r²SCAN predicts that ordered BeSn0.5Si0.5Sb2 (102) in I-4 has a surface energy of 0.75 J m⁻².
r2SCAN, for the best-conducting or the mean polarisation gives TmTa3C4 in Cmmm (remark: above a zero of ε1 at 1.84 eV that is too damped to count) a lowest plasmon energy (best-conducting or mean polarization) of 22.30 eV.
r2SCAN+rVV10 gives Cu2Al2Se3S in C2 a theoretical energy gap of 1.69 eV.
r2SCAN+rVV10 gives NbSe5 (001) in C2/m a surface energy of 0.20 J m⁻².
r²SCAN predicts that TlBa2NbO6 (111) in C2/m has a surface energy of 1.01 J m⁻².
r²SCAN predicts that the (211) surface of CuAlGeTe4 in I-4 has a surface energy of 0.42 J m⁻².
r2SCAN+rVV10 predicts that Sc2RhIn in P4/mmm has a compression modulus of 97 GPa.
r²SCAN gives TlMnF3 in Pm-3m a maximum on-site magnetic moment of 4.22 Bohr magnetons, a saturation magnetization of 0.00 T and an E(lowest non-FM order) − E(FM) of -41 meV per magnetic atom. When TlMnF3 (Pm-3m) is measured, the ordered moment is 4.9 μB (for Mn, neutron powder diffraction).
r²SCAN gives the (150) surface of β-WB in Cmcm a surface energy of 2.79 J m⁻².
HSE gives KVO2(SeO4)·H2O in P21/c a magnetic moment of 0.00 μ_B/atom.
r²SCAN predicts that CeAu2Al2 in P4/nmm has a compression modulus of 101 GPa.
r²SCAN predicts that Nb4Fe4Si7 in I4/mmm has a mean atomic volume of 13.2 Å³ per atom.
r²SCAN predicts that the (01-12) surface of Ga2Al4O9 in P-3c1 has a surface energy of 1.79 J m⁻².
r2SCAN+rVV10 predicts that Na4PbSi2Se6 in C2 has a lowest zone-center optical phonon frequency of 49 1/cm and a maximum phonon frequency ω_max of 524 1/cm.
r²SCAN predicts that Ca3MoO6 in Cmc21 has a compression modulus of 58 GPa.
r²SCAN predicts that K2Zn3O4 in C2/c has a mean atomic volume of 14.5 Å³ per atom.